When calcium magnesium metasilicate diopside (+1% biaxial strain in the (001) plane) is calculated with PBEsol, the mean atomic volume is 11.2 Å³/atom. Experimentally, unstrained CaMgSi2O6 (C2/c) has a volume of 10.98 Å³/atom (diffraction).
When hexagonal K5AgTe3 in P-62m, #189 is calculated with PET-OMat-S (machine-learned potential), the formation enthalpy is -0.81 eV/atom.
When SnSi5C6 in R3 is calculated with revTPSS, the average electron effective mass is 0.37 m_e.
We ran PBE on Fe3CoB4 in Pm (-3% uniaxial strain along [010]) and found that its magnetic moment is 0.44 μB/atom.
When rhombohedral perovskite BiAlO3 is calculated with r2SCAN+D4, the direction-averaged hole mass mh (harmonic mean) is 1.664 m_e.
When rocksalt magnesium selenide (-1.2% biaxial strain in the (111) plane) is calculated with PBEsol, the mean atomic volume is 19.9 Å³/atom.
When monoclinic In2B2N3As in Cm, #8 (at 2.5 GPa) is calculated with PBE, the longest As bond length in the first coordination shell is 2.140 angstrom and the relative volume change is -2.075 %.
We ran PBE+D3(BJ) on trigonal zirconium diselenide in P-3m1, #164 (-2% uniaxial strain along [1-100]) (remark: without LO-TO splitting) and found that its highest-frequency Γ mode without LO–TO splitting is 254 cm^-1.